Calculated properties

Compound & Symmetry & Case & Method & Remark & Result & experimental value \\
\hline
AlSb & Cmcm & - & PBE & - & ΔH$_f$ 0.0 eV/atom & AlSb (F-43m): formation enthalpy -50.4 kJ/mol (298 K, tabulated standard enthalpy) \\
TaI$_4$Br & P-1 & - & r²SCAN+rVV10 & - & ΔH$_f$ -0.6 eV/atom & - \\
FeCuF$_5$ & P-1 & - & r²SCAN+U & - & mean atomic volume 13 Å³/atom & - \\
TaHfGe & P4/nmm & - & r2SCAN & - & ΔH$_f$ -0.6 eV/atom & - \\
Cs2S2O6 & P63mc & - & HSE06 & - & calculated minimum vertical gap between the valence and conduction bands 7.05 eV & - \\
ordered Hf$_{0.5}$Ti$_{0.5}$B$_2$ & P6/mmm & - & PBEsol, at 300 K with vibrations & - & finite-temperature volume V at 300 K (DFT-PBEsol, vibrations included) 9.15 Å³/atom & - \\
MnSeO$_3$ & Cc & - & r²SCAN+U & - & highest magnetic moment on any atom 4.20 μB; magnetization 0.00 T; energy of the lowest non-ferromagnetic order relative to the ferromagnetic state -11 meV per magnetic atom & MnSeO3 (Pnma): ordered moment 4.64 μB (for Mn, 2.6 K, neutron powder diffraction) \\
YbF$_2$ & Fm-3m & spin-unpolarized & r²SCANh & - & ΔH$_f$ -4.1 eV/atom & YbF2 (Fm-3m): formation enthalpy -1184 kJ/mol (298 K) \\
LaB$_3$O$_6$ & R3 & - & r2SCAN & - & ΔH$_f$ -3.0 eV/atom & - \\
VMnO$_4$ & P-1 & - & PBE & - & crystal density 4.59 g/cm3; ΔE vs. competing phases 41 meV per atom; cohesive energy 5.65 eV/atom & - \\
Th3Sb4 & I-43d & - & r²SCAN+rVV10 & - & ΔH$_f$ -1.1 eV/atom & - \\
K$_2$CO$_3$ & Pmmn & - & r2SCAN & - & crystal density 2.22 g/cm3; cohesive energy 4.86 eV/atom & K2CO3 (P21/c): density 2.4 g/cm³ \\
La2O2Te & P-3m1 & - & PBE & - & calculated minimum vertical gap between the valence and conduction bands 1.34 eV & - \\
Zn$_2$Rh$_2$La & P4/nmm & - & r2SCAN & - & calculated energy band gap 0.0 eV & - \\
AuCuRb$_2$Cl$_6$ & I4/mmm & - & HSEsol & - & magnetization M 0.0 μB per atom & - \\
W$_3$Ba$_2$K$_2$O$_{12}$ & C2 & - & r2SCAN & - & B$_0$ 22 GPa & - \\
Al$_8$Mn$_3$O$_{18}$ & P-1 & - & r²SCAN+U & the magnetic order is undecided & magnetization M 0.3 μB per atom & - \\
AlMg$_3$Gd$_2$ & R-3m & - & r2SCAN & - & highest magnetic moment on any atom 7.55 μB; magnetization 0.00 T; Fermi-level spin polarization magnitude 0.0 %; energy of the lowest non-ferromagnetic order relative to the ferromagnetic state -16 meV per magnetic atom & - \\
Sn$_2$CuP$_2$ & R-3m & - & rev-vdW-DF2 & - & crystal density 5.97 g/cm3; electronic density of states at the Fermi level N(E$_F$) 0.402 per eV per atom & - \\
CoMnO$_5$As & C2/c & - & r²SCAN+U & - & calculated minimum vertical gap between the valence and conduction bands 1.10 eV & - \\
CoAsO4 & Pmn21 & - & r²SCAN+U & - & highest magnetic moment on any atom 2.98 μB; magnetization 0.00 T; energy of the lowest non-ferromagnetic order relative to the ferromagnetic state -59 meV per magnetic atom & - \\
cubic SrF$_2$ & Fm-3m & - & a Pourbaix diagram (r²SCAN, with tabulated energies of ions and oxides) & - & highest proportion of atoms, excluding oxygen and hydrogen, that pass into solution or the gas phase between pH 5 and 9 and between 0.6 and 1 V 100 %; volume ratio of oxygen-containing solid products to the parent phase at its least stable point within pH 5 to 9 and 0.6 to 1 V 0.0; maximum Pourbaix decomposition energy over pH 5 to 9 and 0.6 to 1 V 0.18 eV/atom; log10 of maximum solubility in mol/kg over pH 5 to 9 and 0.6 to 1 V -2.9 & - \\
ReVCa$_2$O$_6$ & P2$_1$/c & - & r2SCAN & - & crystal density 6.11 g/cm3; ΔE vs. competing phases 29 meV per atom; cohesive energy 6.02 eV/atom; electronic density of states at the Fermi level N(E$_F$) 0.09 per eV per atom & - \\
FeCsF$_4$ & P4/nmm & - & r²SCAN+U & - & calculated minimum vertical gap between the valence and conduction bands 3.58 eV & - \\
CaC$_6$ & R-3m & - & r2SCAN & - & magnetization M 0.0 μB per atom & - \\
CoMnS2 & R3m & element: Co & r²SCAN+U+V & - & average linear-response Hubbard U (r2SCAN) 5.96 eV; average metal–ligand intersite Hubbard V from linear response (r2SCAN) 0.34 eV & - \\
MnCs$_3$S$_4$ & P-42$_1$c & - & PBE & - & mean atomic volume 37 Å³/atom & - \\
Lu$_2$NaHF$_6$ & Cm & - & r2SCAN & - & ΔH$_f$ -3.5 eV/atom & - \\
Mg2NCl & P4/nmm & - & r2SCAN & - & calculated energy band gap 1.6 eV & - \\
LaNaS$_2$ & P4/mmm & - & HSE06 & - & calculated energy band gap 1.5 eV & - \\
Sn$_2$Ni$_6$Ge & P-62m & spin-unpolarized & r2SCAN & - & mean atomic volume 13 Å³/atom & - \\
Ni$_2$NbSi$_2$ & I4/mmm & - & r²SCAN+rVV10 & - & magnetization M 0.0 μB per atom & - \\